{"compound": "rhombohedral PbZnSeTe", "space_group": "R3m, rhombohedral", "method": "MACE-MPA-0 (machine-learned potential)", "remark": "without LO-TO splitting", "highest-frequency Γ mode without LO–TO splitting [cm⁻¹]": 180}
{"compound": "gallium mononitride", "system": "+1.5% biaxial strain in the (0001) plane, other dimensions held", "method": "GFN1-xTB (tight binding)", "remark": "without LO-TO splitting", "highest-frequency Γ mode without LO–TO splitting [cm⁻¹]": 448, "measured": "unstrained GaN (P63mc): highest zone-centre phonon = 692 cm⁻¹ (300 K, inelastic x-ray scattering)"}
{"compound": "In3PSb2", "space_group": "Imm2", "method": "PET-OMat-S (machine-learned potential)", "remark": "without LO-TO splitting", "highest-frequency Γ mode without LO–TO splitting [cm⁻¹]": 285}
{"compound": "orthorhombic W₅Nb", "space_group": "Cmmm, orthorhombic", "method": "MACE-MPA-0 (machine-learned potential)", "remark": "without LO-TO splitting", "highest-frequency Γ mode without LO–TO splitting [cm⁻¹]": 220}
{"compound": "hexagonal silver monohydride", "space_group": "P6₃mc, hexagonal", "method": "DFT (PBEsol)", "remark": "without LO-TO splitting", "highest-frequency Γ mode without LO–TO splitting [cm⁻¹]": 1009}
{"compound": "cubic tripotassium antimonide", "system": "at 4 GPa", "method": "DFT (LDA)", "remark": "without LO-TO splitting", "highest-frequency Γ mode without LO–TO splitting [cm⁻¹]": 150}
{"compound": "hexagonal Li₂SeO", "space_group": "P6₃mc, hexagonal", "method": "MACE-MPA-0 (machine-learned potential)", "remark": "without LO-TO splitting", "highest-frequency Γ mode without LO–TO splitting [cm⁻¹]": 542}
{"compound": "rhombohedral calcium metaniobate", "space_group": "R3, rhombohedral", "method": "MACE-MPA-0 (machine-learned potential)", "remark": "without LO-TO splitting", "highest-frequency Γ mode without LO–TO splitting [cm⁻¹]": 869, "measured": "CaNb2O6 (Pbcn): highest zone-centre phonon = 904 cm⁻¹ (powder, FT-Raman at room temperature)"}
{"compound": "trigonal zinc silicon nitride", "space_group": "P3m1, trigonal", "system": "at 6 GPa", "method": "PET-OMAD-S (machine-learned potential)", "remark": "without LO-TO splitting", "highest-frequency Γ mode without LO–TO splitting [cm⁻¹]": 1027}
{"compound": "B1 silver monobromide", "method": "DFT (PBEsol)", "remark": "without LO-TO splitting", "highest-frequency Γ mode without LO–TO splitting [cm⁻¹]": 89, "measured": "highest zone-centre phonon = 79 cm⁻¹ (290 K, far-infrared reflection)"}
{"compound": "MgAu4S6", "space_group": "R-3m", "method": "PET-MAD-S 1.6 (machine-learned potential)", "remark": "without LO-TO splitting", "highest-frequency Γ mode without LO–TO splitting [cm⁻¹]": 339}
{"compound": "rhombohedral Na₄Tl₂CSe", "space_group": "R3̄m, rhombohedral", "method": "MACE-MPA-0 (machine-learned potential)", "remark": "without LO-TO splitting", "highest-frequency Γ mode without LO–TO splitting [cm⁻¹]": 193}
{"compound": "cubic barium dibromide", "space_group": "Fm3̄m, cubic", "system": "on the lattice of BaCl2", "method": "DFT (PBE)", "remark": "without LO-TO splitting", "highest-frequency Γ mode without LO–TO splitting [cm⁻¹]": 127}
{"compound": "TiNi3GeSi3", "space_group": "Pm", "method": "MACE-MPA-0 (machine-learned potential)", "remark": "without LO-TO splitting", "highest-frequency Γ mode without LO–TO splitting [cm⁻¹]": 350}
{"compound": "SnSi11", "space_group": "P-4m2", "system": "+3% biaxial strain in the (001) plane, other dimensions held", "method": "PET-OMat-S (machine-learned potential)", "remark": "without LO-TO splitting", "highest-frequency Γ mode without LO–TO splitting [cm⁻¹]": 465}
{"compound": "cubic Ir₃In", "space_group": "Pm3̄m, cubic", "method": "AM05", "remark": "without LO-TO splitting", "highest-frequency Γ mode without LO–TO splitting [cm⁻¹]": 207}
{"compound": "perovskite-type rubidium niobate", "space_group": "Amm2, orthorhombic", "method": "DFT (PBEsol)", "remark": "without LO-TO splitting", "highest-frequency Γ mode without LO–TO splitting [cm⁻¹]": 593}
{"compound": "tetragonal In₃AsSb₂", "space_group": "I4̄m2, tetragonal", "system": "+1.5% biaxial strain in the (001) plane", "method": "PET-MAD-S 1.6 (machine-learned potential)", "remark": "without LO-TO splitting", "highest-frequency Γ mode without LO–TO splitting [cm⁻¹]": 192}
{"compound": "K3Ta2NbO9", "space_group": "P4/mmm", "system": "+2.25% shear strain between [100] and [001]", "method": "SevenNet-l3i5 (machine-learned potential)", "remark": "without LO-TO splitting", "highest-frequency Γ mode without LO–TO splitting [cm⁻¹]": 786}
{"compound": "cubic TiNbRu₄", "space_group": "F4̄3m, cubic", "method": "MACE-MPA-0 (machine-learned potential)", "remark": "without LO-TO splitting", "highest-frequency Γ mode without LO–TO splitting [cm⁻¹]": 313}
{"compound": "trigonal CSi₃O₈", "space_group": "P3m1, trigonal", "method": "MACE-MPA-0 (machine-learned potential)", "remark": "without LO-TO splitting", "highest-frequency Γ mode without LO–TO splitting [cm⁻¹]": 1331}
{"compound": "HfSSe", "space_group": "P3m1", "method": "PBE+D3(BJ)", "remark": "without LO-TO splitting", "highest-frequency Γ mode without LO–TO splitting [cm⁻¹]": 304}
{"compound": "rock-salt thallous bromide", "space_group": "Fm3̄m, cubic", "method": "DFT (PBEsol)", "remark": "without LO-TO splitting", "highest-frequency Γ mode without LO–TO splitting [cm⁻¹]": 59, "measured": "TlBr (Pm-3m): zone-centre TO phonon = 43 cm⁻¹ (infrared reflectivity oscillator fit)"}
{"compound": "hexagonal ZrSeTe", "space_group": "P6₃mc, hexagonal", "method": "PBE+D3(BJ)", "remark": "without LO-TO splitting", "highest-frequency Γ mode without LO–TO splitting [cm⁻¹]": 244}